Simulation summary

crystal  symmetry  case  measured  method  remark  calculated lowest direct bandgap [eV]
Y3LaO6  R3, #146  -  -  HSE06@PBE  -  6.252
ZrGeSiO6  P2, #3  5 GPa  -  GGA-PBE  -  4.779
In2GaYN4  Pm  -  -  GW (G₀W₀@PBE)  -  1.251
ZnPb2I6  P3m1, #156  -  -  PBE+D3(BJ)  -  1.797
Nb2MgPbSr2O9  P-3m1, #164  15 GPa  -  vdW-DF-cx  -  3.154
ordered W0.5Mo0.5SSe  P3m1, #156  -  W0.5Mo0.5SSe (alloy, P63/mmc): optical gap 1.74 eV (nanostructure, UV-Vis absorbance)  HSE06@PBE  -  2.112
Cs2Pb2Cl3I3  Pmm2  -  -  HSE06@PBE  -  2.416
rock-salt BaSe  Fm-3m  +0.8% biaxial strain in the (001) plane  unstrained BaSe (NaCl structure, Fm-3m): smallest direct gap 3.66 eV (2 K, at X)  HSE06  -  3.215
ordered Ga0.25Al0.75N  P-43m, #215  (001) biaxial strain, ε∥ = +2%, ε⊥ = 0  Ga0.25Al0.75N (alloy, wurtzite, P63mc): band gap 5.25 eV (film, 300 K, deep-UV photoluminescence)  GGA-PBE  -  2.950
rocksalt SrS  Fm-3m, #225  -  smallest direct gap 4.83 eV (NaCl structure, 2 K, at X)  GGA-PBEsol  -  2.850
HfSiO4  Cmmm, #65  -  -  HSE06  -  3.411
SnHgS2  P-6m2, #187  lattice parameters set to CdSnS2 values  -  B3LYP  -  1.083
VTa3O10  Pm, #6  -  -  HSE03  -  2.929
GeC  R-3m, #166  3 GPa  -  GFN1-xTB (tight binding)  doubtful: it relaxed to a cell whose proportions differ from the given one's by over 8%  1.407
Al2InN3  P3m1, #156  -  -  GW (G₀W₀@PBE)  -  2.136
thortveitite-type Mg2As2O7  C2/m, #12  -  -  HSE06@PBE  -  5.149